Crystal & Symmetry & Theory & Result & lab value \\
\hline
BaBeTiO$_4$ & P3, #143 & r2SCAN+rVV10 & crystal density 4.47 g cm⁻³; E$_{coh}$ per atom 6.41 eV per atom & - \\
tetragonal GeP & - & r²SCAN & volume per atom 17.9 Å3/atom & GeP (C2/m): volume 20.75 Å³/atom (90 K, diffraction) \\
Ga2Se3 & C222 & HSE06 & calculated direct gap E$_g$^dir 1.67 eV; crystal density 5.01 g cm⁻³; energy above the lowest-energy combination of other phases 20 meV per atom & Ga2Se3 (α, sphalerite, F-43m): smallest direct gap 2.1 eV \\
SrGeN$_2$ & P2$_1$2$_1$2$_1$, #19 & r²SCAN & net magnetic moment μ 0.00 Bohr magnetons per atom & - \\